First-principles data

spinel cadmium iron oxide; PBE0; formation energy -1.6 eV atom⁻¹ [measured: formation enthalpy -1065 kJ/mol (298 K)]
Ag7P3PbS12 (P21/c); revPBE+D3; formation energy -0.2 eV atom⁻¹
cubic CaTiO3 (Pm-3m); DFT-LDA; formation energy -3.5 eV atom⁻¹ [measured: CaTiO3 (orthorhombic perovskite, Pnma): formation enthalpy -1660.6 kJ/mol (298 K)]
claudetite (arsenious oxide) (P21/c); DFT (PBEsol); formation energy -1.2 eV atom⁻¹ [measured: formation enthalpy -156.29 kcal/mol (monoclinic, 298 K)]
MoSi2-type Hf2Cu (I4/mmm); r2SCAN meta-GGA; formation energy -0.2 eV atom⁻¹
GeLi2O5Ti (P4/nmm); DFT (PBEsol); formation energy -2.4 eV atom⁻¹
MnP-type PtGe (Pnma); PBE+D3; formation energy -0.5 eV atom⁻¹ [measured: formation enthalpy -91 kJ/mol (by direct synthesis calorimetry)]
wolframite indium orthotantalate (P2/c); HSE06 hybrid DFT; formation energy -2.4 eV atom⁻¹
barium nickel tetrafluoride (Cmc21); r2SCAN+rVV10; formation energy -3.3 eV atom⁻¹
Heusler GaMnRu2; BEEF-vdW; formation energy -0.3 eV atom⁻¹
potassium blue bronze (K3Mo10O30); vdW-DF3-opt2; formation energy -2.2 eV atom⁻¹
Na2SiO3 (Cmc21); HSE06 hybrid DFT; formation energy -2.4 eV atom⁻¹ [measured: formation enthalpy -383.91 kcal/mol (298 K)]
BaV6O11 (P63/mmc); r2SCAN+D3; formation energy -2.8 eV atom⁻¹
C16 copper dialuminide; PBE0; formation energy -0.2 eV atom⁻¹ [measured: formation enthalpy -9.75 kcal/mol (298 K)]
Ti2AlN (P63/mmc); HSE06 hybrid DFT; formation energy -1.3 eV atom⁻¹
skutterudite iridium triarsenide; r2SCAN meta-GGA; formation energy -0.5 eV atom⁻¹